Simulation summary

When B2 MnHg is calculated with PBEsol (remark: not the ground state), the magnetic moment per atom is 1.86 μB/atom.

When CoPt2Ni in P3m1 is calculated with PBEsol, the magnetic moment per atom is 0.80 μB/atom.

When tetragonal CrFeHgZn in P4mm (pressure: 8 GPa) is calculated with MS2 (remark: not the ground state), the magnetic moment per atom is 1.35 μB/atom.

When rhombohedral La2FeAlO6 in R-3 (+1.5% (0001) biaxial strain) is calculated with PBEsol (remark: doubtful), the magnetic moment per atom is 0.29 μB/atom.

We ran PBEsol on tetragonal magnesium chromite (MgCr2O4) in I41/amd and found that its magnetic moment per atom is 0.00 μB/atom.

When BaMnSb2 in I4/mmm (+2.4% biaxial strain in the (001) plane) is calculated with PBE (remark: not the ground state), the magnetic moment per atom is 1.02 μB/atom.

We ran mBJ on rhombohedral SrFe2HfO6 in R3 (+3% (0001) biaxial strain) and found that its magnetic moment per atom is 0.00 μB/atom.

When cubic Fe3NiN in Pm-3m is calculated with RPBE, the magnetic moment per atom is 1.64 μB/atom. Experimentally, Fe3NiN (Pm-3m) has a saturation moment per atom of 1.43 μB (powder).

When CoPt3Ni2 in C2/m (+1.5% biaxial strain in the (001) plane, other dimensions held) is calculated with PBEsol, the magnetic moment per atom is 0.70 μB/atom.

When hexagonal VMo3S8 in P-6m2 is calculated with rev-vdW-DF2, the magnetic moment per atom is 0.06 μB/atom.

We ran PBEsol on a sheet of VS2 (on the lattice of TaS2) and found that its magnetic moment per atom is 0.28 μB/atom.

We ran SCAN on rutile vanadium(IV) oxide (+2.4% (110) biaxial strain) and found that its magnetic moment per atom is 0.33 μB/atom.

When tetragonal Fe6GaSn in P4/mmm (pressure: 5 GPa) is calculated with PBEsol, the magnetic moment per atom is 1.67 μB/atom.

We ran PBE on monoclinic Fe3Pt3PdNi5 in Pm (+1% [100] uniaxial strain) and found that its magnetic moment per atom is 1.18 μB/atom.

We ran PBE on rhombohedral bismuth iron oxide (BiFeO3) in R3c (+1% (0001) biaxial strain) (remark: not the ground state) and found that its magnetic moment per atom is 0.82 μB/atom. In experiments on BiFeO3 (perovskite), the saturation moment per atom is 0.01 μB (in a saturating field, 5 K, weak ferromagnetism of canted antiferromagnet, epitaxial film, SQUID magnetometry).

When hexagonal RhCo in P-6m2 is calculated with LDA, the magnetic moment per atom is 1.21 μB/atom.

When monoclinic AgCoGe2O6 in C2/c is calculated with PBE+U, the magnetic moment per atom is 0.00 μB/atom.

We ran PBE on CuMnO2 in P4/mmm (at 6 GPa) and found that its magnetic moment per atom is 0.00 μB/atom.

We ran PBE+U on GeFe2O4 in I41/amd and found that its magnetic moment per atom is 0.00 μB/atom.

We ran LDA (VWN) on orthorhombic LaMnCo in Imma (+3% biaxial strain parallel to (001), zero out-of-plane strain) and found that its magnetic moment per atom is 1.08 μB/atom.

We ran r2SCAN on hexagonal MnFeGe in P63/mmc and found that its magnetic moment per atom is 1.56 μB/atom.

When cubic TiAl3N4 in P-43m is calculated with LDA, the magnetic moment per atom is 0.00 μB/atom.

We ran PBEsol on 2H-barium manganese trioxide in P63/mmc (pressure: 3 GPa) (remark: not the ground state) and found that its magnetic moment per atom is 0.60 μB/atom.

We ran LDA on LaLuNi2O6 in Imm2 (spins ferromagnetic) and found that its magnetic moment per atom is 0.00 μB/atom.